{"compound": "zirconium molybdenum nitride ZrMoN₂", "space_group": "#62", "method": "vdW-DF3-opt2", "density of states within about 0.4 eV of the Fermi level [states/eV per atom]": 0.319}
{"compound": "TiCoSn intermetallic", "space_group": "#194", "method": "r2SCAN-L", "density of states within about 0.2 eV of the Fermi level [states/eV per atom]": 0.840}
{"compound": "holmium titanium germanide HoTiGe", "space_group": "#129", "method": "DFT-PBEsol", "density of states within about 0.2 eV of the Fermi level [states/eV per atom]": 2.125, "spin polarisation near the Fermi level [%]": -49.86, "largest spin moment on one atom [μB]": 3.684, "experiment": "ordered moment = 10 μB (for Ho, 2 K, neutron powder diffraction)"}
{"compound": "Ge4SSe3", "system": "sheet", "method": "DFT-PBEsol", "lattice constant a [Å]": 7.806, "lattice constant b [Å]": 8.116, "height between the outermost atoms [Å]": 2.636}
{"compound": "Sc4RhAu2Ag", "space_group": "R-3m", "system": "(11-20) surface, 11.8 Å film", "method": "DFT-r2SCAN", "surface energy [J/m²]": 1.2}
{"compound": "RhAl₂ intermetallic", "space_group": "#189", "system": "Pd-on-Rh substitution (PdRh) (site 1 of 2), x_Pd = 11.1%", "method": "r2SCAN+SOC", "density of states within about 0.4 eV of the Fermi level [states/eV per atom]": 0.268}
{"compound": "Ruddlesden-Popper Ba2ZrO4", "space_group": "I4/mmm", "system": "Ti substituting for Ba, 1 in 10", "method": "HISS", "calculated widest gap near the Fermi level [eV]": 4.753, "calculated gap between filled and empty levels [eV]": 0.413, "net spin moment of the cell [μB]": 2, "largest spin moment on one atom [μB]": 1.063}
{"compound": "Heusler InCu₂Zr", "system": "(110) surface plane, 4.5 Å thick film", "method": "DFT-r2SCAN", "surface energy [J/m²]": 1.5}
{"compound": "ZrMn₆AlSn₅ intermetallic", "space_group": "#187", "system": "Pb-on-Sn substitution (PbSn) (site 3 of 4), 1 out of 15", "method": "BEEF-vdW", "density of states within about 0.4 eV of the Fermi level [states/eV per atom]": 0.598, "spin polarisation near the Fermi level [%]": 1.33, "net spin moment of the cell [μB]": 36.58, "largest spin moment on one atom [μB]": 2.249}
{"compound": "palladium germanide Pd₃Ge", "space_group": "#62", "system": "(010) surface plane, 3.9 Å thick film", "method": "HISS", "remark": "doubtful: it includes the strain energy of another functional's geometry", "surface energy [J/m²]": 1.5}
{"compound": "yttrium germanide Y₂Ge₃", "space_group": "#71", "system": "(001) surface plane, 4.2 Å thick film", "method": "DFT-HSE06", "density of states within about 0.2 eV of the Fermi level [states/eV per atom]": 0.876}
{"compound": "In₂TeSe", "space_group": "#8", "system": "As-on-Se substitution (AsSe), 1 out of 9", "method": "r2SCAN0", "calculated widest gap near the Fermi level [eV]": 1.140, "calculated gap between filled and empty levels [eV]": 0.113, "largest spin moment on one atom [μB]": 0.328}
{"compound": "stannite-type ZnCu₂SiTe₄", "system": "Rh-on-Cu substitution (RhCu), 1 out of 10", "method": "r2SCAN+rVV10", "calculated gap between filled and empty levels [eV]": 0.000}
{"compound": "mercuric oxide", "space_group": "#15", "method": "r2SCAN+D3(BJ)", "lattice constant a [Å]": 6.377, "lattice constant b [Å]": 3.524, "lattice constant c [Å]": 6.606}
{"compound": "Ba₂Ag intermetallic", "space_group": "#164", "system": "(101̄0) surface plane, 16.4 Å thick film", "method": "r2SCAN+SOC", "work function [eV]": 2.2}
{"compound": "radium nitride RaN₂", "space_group": "#15", "system": "(010) surface plane, 6.7 Å thick film", "method": "DFT-r2SCAN", "mean distance to the nearest neighbour [Å]": 1.731, "distance between the film's outermost nuclei [Å]": 5.288, "shortest distance between two atoms [Å]": 1.198}